Computed values

Q: What does PBEsol+DMFT at 600 K with J = 0.53 eV and a fixed double counting, paramagnetic give for Mn2MoB4 (space group Immm, no. 71) (j: 0.53, double counting: fixed, kelvin: 600)?
A: The Eg (DMFT, paramagnetic) is 0.0 eV, the mass enhancement m*/m from DFT+DMFT is 2.20, the DMFT Sommerfeld coefficient per mole of formula units is 47.3 mJ/(mol K²), the largest long-lived local moment along one axis in paramagnetic DMFT is 1.00 μB and the largest equal-time local moment ⟨m_z²⟩^(1/2) from dynamical mean-field theory (DMFT) is 2.03 μB.

Q: What does r2SCAN+DMFT at 600 K with a fixed double counting, paramagnetic give for In2IrCo3Ti2 (space group Pn-3m, no. 224) (double counting: fixed, bands: r2scan, kelvin: 600)?
A: The Eg (DMFT, paramagnetic) is 0.0 eV, the largest long-lived local moment along one axis in paramagnetic DMFT is 0.50 μB and the largest equal-time local moment ⟨m_z²⟩^(1/2) from dynamical mean-field theory (DMFT) is 1.54 μB.

Q: What does r2SCAN+DMFT at 600 K with a fixed double counting, paramagnetic give for Co3NiAlSi3 (space group R3) (double counting: fixed, bands: r2scan, kelvin: 600)?
A: The Eg (DMFT, paramagnetic) is 0.0 eV, the mass enhancement m*/m from DFT+DMFT is 1.27, the DMFT Sommerfeld coefficient per mole of formula units is 2.6 mJ/(mol K²), the largest long-lived local moment along one axis in paramagnetic DMFT is 0.07 μB and the largest equal-time local moment ⟨m_z²⟩^(1/2) from dynamical mean-field theory (DMFT) is 1.28 μB.

Q: What does r2SCAN+DMFT at 600 K with a fixed double counting, paramagnetic give for AlFe2B2 (space group Cmmm, no. 65) (double counting: fixed, bands: r2scan, kelvin: 600)?
A: The Eg (DMFT, paramagnetic) is 0.0 eV, the largest long-lived local moment along one axis in paramagnetic DMFT is 0.61 μB and the largest equal-time local moment ⟨m_z²⟩^(1/2) from dynamical mean-field theory (DMFT) is 1.74 μB.
Experiment gives AlFe2B2 (Cmmm) a band gap of 0 eV (metallic, no gap).

Q: What does r2SCAN+DMFT at 600 K with a fixed double counting, paramagnetic give for LiNbFe2SiP (space group P4/nmm) (double counting: fixed, bands: r2scan, kelvin: 600)?
A: The Eg (DMFT, paramagnetic) is 0.0 eV.

Q: What does PBEsol+DMFT at 600 K with a fixed double counting, paramagnetic give for La3TiBi5 (space group P63/mcm) (double counting: fixed, kelvin: 600)?
A: The Eg (DMFT, paramagnetic) is 0.0 eV, the mass enhancement m*/m from DFT+DMFT is 1.10, the DMFT Sommerfeld coefficient per mole of formula units is 7.9 mJ/(mol K²), the largest long-lived local moment along one axis in paramagnetic DMFT is 0.20 μB and the largest equal-time local moment ⟨m_z²⟩^(1/2) from dynamical mean-field theory (DMFT) is 1.67 μB.

Task: estimate the PBEsol+DMFT at 600 K with a fixed double counting, paramagnetic result for CoPd11Si4 (space group Pm) (double counting: fixed, bands: pbesol, kelvin: 600).
Answer: Eg (DMFT, paramagnetic) 0.0 eV, mass enhancement m*/m from DFT+DMFT 2.21, DMFT Sommerfeld coefficient per mole of formula units 34.3 mJ/(mol K²), largest long-lived local moment along one axis in paramagnetic DMFT 1.12 μB and largest equal-time local moment ⟨m_z²⟩^(1/2) from dynamical mean-field theory (DMFT) 1.65 μB

Q: What does r2SCAN+DMFT at 600 K with a fixed double counting, paramagnetic give for MoNbBa2O6 (space group Pm-3m, no. 221) (double counting: fixed, bands: r2scan, kelvin: 600)?
A: The Eg (DMFT, paramagnetic) is 0.0 eV, the largest long-lived local moment along one axis in paramagnetic DMFT is 1.85 μB and the largest equal-time local moment ⟨m_z²⟩^(1/2) from dynamical mean-field theory (DMFT) is 2.36 μB.

Task: estimate the r2SCAN+DMFT at 600 K with a fixed double counting, paramagnetic result for CuPd2Ni (space group Fm-3m, no. 225) (double counting: fixed, bands: r2scan, kelvin: 600).
Answer: Eg (DMFT, paramagnetic) 0.0 eV, largest long-lived local moment along one axis in paramagnetic DMFT 0.72 μB and largest equal-time local moment ⟨m_z²⟩^(1/2) from dynamical mean-field theory (DMFT) 1.05 μB

Task: estimate the r2SCAN+DMFT at 600 K with a fixed double counting, paramagnetic result for Al9Mn2 (space group P2_1/c, no. 14) (double counting: fixed, bands: r2scan, kelvin: 600).
Answer: Eg (DMFT, paramagnetic) 0.0 eV, mass enhancement m*/m from DFT+DMFT 1.37, DMFT Sommerfeld coefficient per mole of formula units 16.1 mJ/(mol K²), DMFT local moment m_loc on long timescales 0.43 μB and largest equal-time local moment ⟨m_z²⟩^(1/2) from dynamical mean-field theory (DMFT) 1.95 μB

Q: What does PBEsol+DMFT at 600 K with a fixed double counting, paramagnetic give for Ti3Si (space group P42/n) (double counting: fixed, bands: pbesol, kelvin: 600)?
A: The Eg (DMFT, paramagnetic) is 0.0 eV, the mass enhancement m*/m from DFT+DMFT is 1.22, the DMFT Sommerfeld coefficient per mole of formula units is 12.8 mJ/(mol K²), the largest long-lived local moment along one axis in paramagnetic DMFT is 0.23 μB and the largest equal-time local moment ⟨m_z²⟩^(1/2) from dynamical mean-field theory (DMFT) is 1.67 μB.

Q: What does r2SCAN+DMFT at 600 K with a fixed double counting, paramagnetic give for Ti2MnIr (space group P4/mmm)?
A: The Eg (DMFT, paramagnetic) is 0.0 eV, the mass enhancement m*/m from DFT+DMFT is 1.10, the DMFT Sommerfeld coefficient per mole of formula units is 1.4 mJ/(mol K²), the largest equal-time local moment ⟨m_z²⟩^(1/2) from dynamical mean-field theory (DMFT) is 1.67 μB and the DMFT local moment m_loc on long timescales is 0.08 μB.

Task: estimate the PBEsol+DMFT at 600 K with a fixed double counting, paramagnetic result for Al4PdRhFe2 (space group R-3m, no. 166) (double counting: fixed, bands: pbesol, kelvin: 600).
Answer: Eg (DMFT, paramagnetic) 0.0 eV, mass enhancement m*/m from DFT+DMFT 1.51, DMFT Sommerfeld coefficient per mole of formula units 7.9 mJ/(mol K²), largest long-lived local moment along one axis in paramagnetic DMFT 0.30 μB and largest equal-time local moment ⟨m_z²⟩^(1/2) from dynamical mean-field theory (DMFT) 1.67 μB

Q: What does PBEsol+DMFT at 600 K with a fixed double counting, paramagnetic give for Fe3In (space group Pm-3m)?
A: The Eg (DMFT, paramagnetic) is 0.0 eV, the largest equal-time local moment ⟨m_z²⟩^(1/2) from dynamical mean-field theory (DMFT) is 2.48 μB and the largest long-lived local moment along one axis in paramagnetic DMFT is 2.08 μB.

Q: What does PBEsol+DMFT at 600 K with a fixed double counting, paramagnetic give for Co2Rh3Ge3 (space group Pbam) (double counting: fixed, kelvin: 600)?
A: The Eg (DMFT, paramagnetic) is 0.0 eV, the mass enhancement m*/m from DFT+DMFT is 1.40, the DMFT Sommerfeld coefficient per mole of formula units is 25.0 mJ/(mol K²), the largest long-lived local moment along one axis in paramagnetic DMFT is 0.30 μB and the largest equal-time local moment ⟨m_z²⟩^(1/2) from dynamical mean-field theory (DMFT) is 1.44 μB.

Task: estimate the r2SCAN+DMFT at 600 K with J = 0.95 eV and a fixed double counting, paramagnetic result for Mn2AlC (space group P63/mmc) (j: 0.95, double counting: fixed, bands: r2scan, kelvin: 600).
Answer: Eg (DMFT, paramagnetic) 0.0 eV, largest long-lived local moment along one axis in paramagnetic DMFT 1.80 μB and largest equal-time local moment ⟨m_z²⟩^(1/2) from dynamical mean-field theory (DMFT) 2.58 μB

Q: What does PBEsol+DMFT at 600 K with a fixed double counting, paramagnetic give for Sc3VC4 (space group Immm) (double counting: fixed, bands: pbesol, kelvin: 600)?
A: The Eg (DMFT, paramagnetic) is 0.0 eV, the mass enhancement m*/m from DFT+DMFT is 1.24, the DMFT Sommerfeld coefficient per mole of formula units is 10.9 mJ/(mol K²), the largest long-lived local moment along one axis in paramagnetic DMFT is 0.47 μB and the largest equal-time local moment ⟨m_z²⟩^(1/2) from dynamical mean-field theory (DMFT) is 1.88 μB.

Q: What does PBEsol+DMFT at 600 K with a fixed double counting, paramagnetic give for Fe3VTi2Ge3 (space group Pnma, no. 62) (double counting: fixed, bands: pbesol, kelvin: 600)?
A: The Eg (DMFT, paramagnetic) is 0.0 eV, the largest long-lived local moment along one axis in paramagnetic DMFT is 1.43 μB and the largest equal-time local moment ⟨m_z²⟩^(1/2) from dynamical mean-field theory (DMFT) is 2.12 μB.

Task: estimate the PBEsol+DMFT at 600 K with a fixed double counting, paramagnetic result for Mn12Ti12C5 (space group F-43m, no. 216) (double counting: fixed, bands: pbesol, kelvin: 600).
Answer: Eg (DMFT, paramagnetic) 0.0 eV, mass enhancement m*/m from DFT+DMFT 2.67, DMFT Sommerfeld coefficient per mole of formula units 219.3 mJ/(mol K²), largest long-lived local moment along one axis in paramagnetic DMFT 1.74 μB and largest equal-time local moment ⟨m_z²⟩^(1/2) from dynamical mean-field theory (DMFT) 2.68 μB

Q: What does r2SCAN+DMFT at 600 K, paramagnetic give for VSrO3 (space group R-3m, no. 166) (double counting: following, bands: r2scan, kelvin: 600)?
A: The Eg (DMFT, paramagnetic) is 0.0 eV, the largest long-lived local moment along one axis in paramagnetic DMFT is 0.58 μB and the largest equal-time local moment ⟨m_z²⟩^(1/2) from dynamical mean-field theory (DMFT) is 1.61 μB.

Task: estimate the r2SCAN+DMFT at 600 K with a fixed double counting, paramagnetic result for Nb2Fe2Lu2Sr3As2N6S (space group I4mm, no. 107).
Answer: Eg (DMFT, paramagnetic) 0.0 eV, largest equal-time local moment ⟨m_z²⟩^(1/2) from dynamical mean-field theory (DMFT) 2.12 μB and largest long-lived local moment along one axis in paramagnetic DMFT 1.04 μB

Task: estimate the r2SCAN+DMFT at 600 K with a fixed double counting, paramagnetic result for Cr2TiGeC2 (space group P6_3/mmc, no. 194) (double counting: fixed, bands: r2scan, kelvin: 600).
Answer: Eg (DMFT, paramagnetic) 0.0 eV, largest long-lived local moment along one axis in paramagnetic DMFT 0.85 μB and largest equal-time local moment ⟨m_z²⟩^(1/2) from dynamical mean-field theory (DMFT) 2.10 μB

Q: What does PBEsol+DMFT at 600 K with a fixed double counting, paramagnetic give for LiFe6P4 (space group P-6m2) (double counting: fixed, kelvin: 600)?
A: The Eg (DMFT, paramagnetic) is 0.0 eV, the mass enhancement m*/m from DFT+DMFT is 2.10, the DMFT Sommerfeld coefficient per mole of formula units is 64.5 mJ/(mol K²), the largest long-lived local moment along one axis in paramagnetic DMFT is 1.00 μB and the largest equal-time local moment ⟨m_z²⟩^(1/2) from dynamical mean-field theory (DMFT) is 1.95 μB.

Task: estimate the r2SCAN+DMFT at 600 K, paramagnetic result for Tc2WO7 (space group I-4m2, no. 119) (double counting: following, bands: r2scan, kelvin: 600).
Answer: Eg (DMFT, paramagnetic) 0.0 eV, mass enhancement m*/m from DFT+DMFT 1.29, DMFT Sommerfeld coefficient per mole of formula units 7.2 mJ/(mol K²), largest long-lived local moment along one axis in paramagnetic DMFT 0.36 μB and largest equal-time local moment ⟨m_z²⟩^(1/2) from dynamical mean-field theory (DMFT) 1.73 μB